Calculated properties

| Crystal | Space group | Case | experimental value | Theory | Remark | Result |
|---|---|---|---|---|---|---|
| Pt6GeSi2 | P-6 | - | - | r2SCAN meta-GGA | - | unit-cell edge length a 6.535 angstrom; c lattice constant 3.617 angstrom; density ρ 16.13 g/cm3; ⟨dNN⟩ 2.457 angstrom; minimum first-shell distance around Si 2.414 angstrom; longest Si–neighbour distance in the first coordination sphere 2.647 angstrom |
| Nb3MoS7Se | P3m1 | - | - | PBE+D3(BJ) | - | unit-cell edge length a 3.281 angstrom; c lattice constant 23.98 angstrom; density ρ 5.037 g/cm3; ⟨dNN⟩ 2.459 angstrom; minimum first-shell distance around Se 2.541 angstrom; longest Se–neighbour distance in the first coordination sphere 2.541 angstrom |
| TaNbAsP | Cm | -0.75% biaxial strain in the (010) plane | - | DFT (PBE) | - | unit-cell edge length a 11.99 angstrom; lattice parameter b 3.449 angstrom; c lattice constant 6.714 angstrom; density ρ 9.464 g/cm3; ⟨dNN⟩ 2.553 angstrom; minimum first-shell distance around As 2.602 angstrom |
| Bi3Te2Se | P3m1 | - | - | PBE+D3(BJ) | - | unit-cell edge length a 4.355 angstrom; c lattice constant 23.42 angstrom; density ρ 8.297 g/cm3; ⟨dNN⟩ 3.049 angstrom; minimum first-shell distance around Bi 2.907 angstrom; longest Bi–neighbour distance in the first coordination sphere 3.261 angstrom |
| Li10Pr2Fe | Fmmm | - | - | DFT (PBE) | - | unit-cell edge length a 5.942 angstrom; lattice parameter b 9.478 angstrom; c lattice constant 19.48 angstrom |
| Ag3Cu3Sn2 | Amm2 | (001) in-plane biaxial strain of +0.8% | - | DFT (PBEsol) | - | unit-cell edge length a 4.492 angstrom; lattice parameter b 5.837 angstrom; c lattice constant 9.938 angstrom; density ρ 9.580 g/cm3; ⟨dNN⟩ 2.718 angstrom; minimum first-shell distance around Ag 2.732 angstrom |
| EuMnO2 | R-3m | (0001) in-plane biaxial strain of +1% | - | DFT (PBE) | not the ground state | unit-cell edge length a 3.456 angstrom; c lattice constant 15.92 angstrom; density ρ 7.227 g/cm3; ⟨dNN⟩ 2.363 angstrom; minimum first-shell distance around O 2.327 angstrom; longest O–neighbour distance in the first coordination sphere 2.470 angstrom |
| HgZnS2 | Cm | (001) in-plane biaxial strain of +0.8% | - | r2SCAN meta-GGA | - | unit-cell edge length a 13.37 angstrom; lattice parameter b 3.996 angstrom; c lattice constant 11.30 angstrom; density ρ 6.031 g/cm3; ⟨dNN⟩ 2.393 angstrom; minimum first-shell distance around Hg 2.544 angstrom |
| B27 iron monoboride | - | treated as non-magnetic | FeB (Pnma): a = 5.501, b = 2.948, c = 4.06 Å (powder X-ray diffraction, on the paper's own axes); FeB (orthorhombic, Pnma): density 6.73 g/cm³ (theoretical density) | DFT (PBEsol) | - | unit-cell edge length a 5.149 angstrom; lattice parameter b 3.092 angstrom; c lattice constant 3.872 angstrom; density ρ 7.184 g/cm3; ⟨dNN⟩ 1.961 angstrom |
| KBe2BO3F2 | R32 | - | a = 4.427, c = 18.744 Å (diffraction), density 2.4 g/cm³ (single crystal) | DFT (PBEsol) | - | unit-cell edge length a 4.432 angstrom; c lattice constant 18.80 angstrom; density ρ 2.397 g/cm3; ⟨dNN⟩ 1.598 angstrom; minimum first-shell distance around F 1.531 angstrom; longest F–neighbour distance in the first coordination sphere 1.531 angstrom |
| Sc2InN3 | I4/mmm | - | - | DFT (PBEsol) | - | unit-cell edge length a 3.202 angstrom; c lattice constant 13.69 angstrom; density ρ 5.842 g/cm3; ⟨dNN⟩ 2.217 angstrom |
| TaW3S8 | Pmm2 | pressure: 2 GPa | - | r²SCAN+D3(BJ) | - | unit-cell edge length a 3.193 angstrom; lattice parameter b 11.97 angstrom; c lattice constant 5.535 angstrom; density ρ 7.764 g/cm3; ⟨dNN⟩ 2.406 angstrom; minimum first-shell distance around S 2.402 angstrom |
| 24R-silicon carbide | - | [0001] axis strained uniaxially by +1.5% | unstrained SiC (27R, R3m): a = 3.08, c = 68 Å; unstrained SiC (4H, P63mc): density 3.21 g/cm³ | DFT-LDA | - | unit-cell edge length a 3.063 angstrom; c lattice constant 61.08 angstrom; density ρ 3.219 g/cm3; ⟨dNN⟩ 1.882 angstrom; minimum first-shell distance around Si 1.881 angstrom; longest Si–neighbour distance in the first coordination sphere 1.907 angstrom |
| In2V2O3S3 | C2 | FM | - | DFT (PBE) | - | unit-cell edge length a 10.82 angstrom; lattice parameter b 5.761 angstrom; c lattice constant 6.270 angstrom; density ρ 4.633 g/cm3; ⟨dNN⟩ 2.147 angstrom; angle between the a and c axes of the conventional cell 119.3 degrees |
| orthorhombic palladium monosilicide | - | - | a = 5.65, b = 3.4, c = 6.15 Å (powder, X-ray diffraction, on the paper's own axes), density 7.76 g/cm³ (MnP type) | DFT (PBEsol) | - | unit-cell edge length a 5.552 angstrom; lattice parameter b 3.456 angstrom; c lattice constant 6.085 angstrom; density ρ 7.653 g/cm3; ⟨dNN⟩ 2.432 angstrom; closest interatomic contact involving palladium 2.432 angstrom |
| SnSi5C6 | C2 | pressure: 5 GPa | - | r2SCAN meta-GGA | - | unit-cell edge length a 9.896 angstrom; lattice parameter b 4.437 angstrom; c lattice constant 6.267 angstrom; density ρ 4.210 g/cm3; ⟨dNN⟩ 1.890 angstrom; minimum first-shell distance around Sn 2.097 angstrom |
| In2Al2N3Sb | P3m1 | (0001) in-plane biaxial strain of -1% | - | r²SCAN+D3(BJ) | - | unit-cell edge length a 3.179 angstrom; c lattice constant 14.71 angstrom; density ρ 5.772 g/cm3; ⟨dNN⟩ 2.065 angstrom; minimum first-shell distance around In 2.057 angstrom; longest In–neighbour distance in the first coordination sphere 2.234 angstrom |
| RuCo4Ni2 | Cm | -1.6% biaxial strain in the (010) plane | - | DFT (PBEsol) | - | unit-cell edge length a 10.64 angstrom; lattice parameter b 2.511 angstrom; c lattice constant 5.993 angstrom; density ρ 10.15 g/cm3; ⟨dNN⟩ 2.400 angstrom; minimum first-shell distance around Ru 2.445 angstrom |
| C14 TiMn2 | - | - | a = 4.835, c = 7.933 Å (C14) | DFT (PBE) | - | unit-cell edge length a 4.729 angstrom; c lattice constant 7.808 angstrom; density ρ 6.928 g/cm3; ⟨dNN⟩ 2.469 angstrom |
| PtNiSi2 | Pmn2_1 | (100) in-plane biaxial strain of -0.8% | - | DFT (PBE) | - | unit-cell edge length a 3.555 angstrom; lattice parameter b 5.360 angstrom; c lattice constant 5.789 angstrom; density ρ 9.332 g/cm3; ⟨dNN⟩ 2.362 angstrom; minimum first-shell distance around Ni 2.368 angstrom |
| Sn3GeO8 | C2/m | [010] axis strained uniaxially by -1.6% | - | DFT (PBEsol) | - | unit-cell edge length a 9.364 angstrom; lattice parameter b 6.177 angstrom; c lattice constant 4.741 angstrom; density ρ 6.742 g/cm3; ⟨dNN⟩ 1.963 angstrom; minimum first-shell distance around Sn 2.020 angstrom |
| Co3NiSi8 | C2/m | +0.5% biaxial strain in the (001) plane | - | DFT (PBEsol) | - | unit-cell edge length a 12.54 angstrom; lattice parameter b 3.783 angstrom; c lattice constant 6.492 angstrom; density ρ 5.043 g/cm3; ⟨dNN⟩ 2.298 angstrom; minimum first-shell distance around Si 2.288 angstrom |
| BN | P-6m2 | -1% biaxial strain in the (0001) plane | unstrained BN (zincblende, F-43m): density 3.45 g/cm³ (experimental, not X-ray); unstrained BN (α-BN, graphite type, P-6m2): a = 2.504, c = 6.674 Å | rev-vdW-DF2 | - | unit-cell edge length a 2.487 angstrom; c lattice constant 6.515 angstrom; density ρ 2.362 g/cm3; ⟨dNN⟩ 1.436 angstrom; minimum first-shell distance around B 1.436 angstrom; longest B–neighbour distance in the first coordination sphere 1.436 angstrom |
| Pb2HfSnO6 | P4/mmm | at 2.5 GPa | - | DFT (PBE) | - | unit-cell edge length a 4.130 angstrom; c lattice constant 8.187 angstrom; density ρ 9.603 g/cm3; ⟨dNN⟩ 2.221 angstrom |
| Li2ZnVO4 | P-6m2 | - | - | DFT (PBE) | - | unit-cell edge length a 3.397 angstrom; c lattice constant 8.326 angstrom; density ρ 3.875 g/cm3; ⟨dNN⟩ 1.907 angstrom |
| V7Ni6B8 | P6/m | - | - | DFT (PBE) | - | unit-cell edge length a 8.571 angstrom; c lattice constant 3.099 angstrom |
| MgInAlO4 | R3m | - | - | DFT (PBE) | - | unit-cell edge length a 3.316 angstrom; c lattice constant 25.40 angstrom; density ρ 4.739 g/cm3; ⟨dNN⟩ 1.960 angstrom; minimum first-shell distance around Al 1.871 angstrom; longest Al–neighbour distance in the first coordination sphere 1.915 angstrom |
| K2LiFeO3 | Cmme | - | - | PBE+U | - | unit-cell edge length a 6.054 angstrom; lattice parameter b 10.69 angstrom; c lattice constant 6.635 angstrom |
| NiTiCl6 | R3 | (0001) in-plane biaxial strain of +3% | - | rev-vdW-DF2 | - | unit-cell edge length a 6.160 angstrom; c lattice constant 16.90 angstrom; density ρ 2.864 g/cm3; ⟨dNN⟩ 2.365 angstrom; minimum first-shell distance around Ti 2.360 angstrom; longest Ti–neighbour distance in the first coordination sphere 2.362 angstrom |
| gold dioxide (AuO2) | Fd-3m | - | - | r2SCAN meta-GGA | - | unit-cell edge length a 9.205 angstrom; density ρ 7.799 g/cm3; ⟨dNN⟩ 2.101 angstrom; closest interatomic contact involving gold 2.101 angstrom |
| LaFe10Ga3 | Fmm2 | - | - | DFT (PBE) | - | unit-cell edge length a 11.50 angstrom; lattice parameter b 11.66 angstrom; c lattice constant 11.71 angstrom |
| TiBiFe2O6 | R3 | - | - | DFT (PBEsol) | not the ground state | unit-cell edge length a 5.291 angstrom; c lattice constant 14.18 angstrom; density ρ 6.729 g/cm3; ⟨dNN⟩ 1.977 angstrom; minimum first-shell distance around Fe 1.946 angstrom; longest Fe–neighbour distance in the first coordination sphere 2.184 angstrom |